Computed values

| formula | space group | case | method | result | experiment |
|---|---|---|---|---|---|
| Sm<sub>2</sub>Bi | #189 | - | PBEsol with Hubbard-I f levels | DFT+Hubbard-I bandgap, when zero or bounded by a 4f state 0.0 eV | - |
| Co<sub>3</sub>(BO<sub>3</sub>)<sub>2</sub> | #217 | - | r2SCAN+U | V/N 13.1 A^3/atom | Co3(BO3)2 (Pnnm): volume = 9.49 Å³/atom (diffraction) |
| AgGaCl4 | Cmcm | - | DFT-HSE06 | computed bandgap energy 3.83 eV | - |
| FeH2F5 | C2/c | element: Fe | r2SCAN+U+V (U and V by linear response) | maximum local magnetic moment (r2SCAN+U+V) 4.09 μB | - |
| Mg<sub>2</sub>P<sub>2</sub>Se<sub>6</sub> | #148 | - | DFT-r2SCAN | computed minimum direct band gap 2.48 eV | - |
| Lu<sub>2</sub>BiO | #129 | - | DFT-HSE06 | enthalpy of formation -1.86 eV per atom | - |
| La<sub>3</sub>In | #194 | - | DFT-r2SCAN | computed bandgap energy 0.00 eV | La3In (Pm-3m): band gap = 0 eV (a metal, no gap) |
| YFe<sub>2</sub>S<sub>2</sub> | #164 | - | DFT-r2SCAN | V/N 16.3 A^3/atom | - |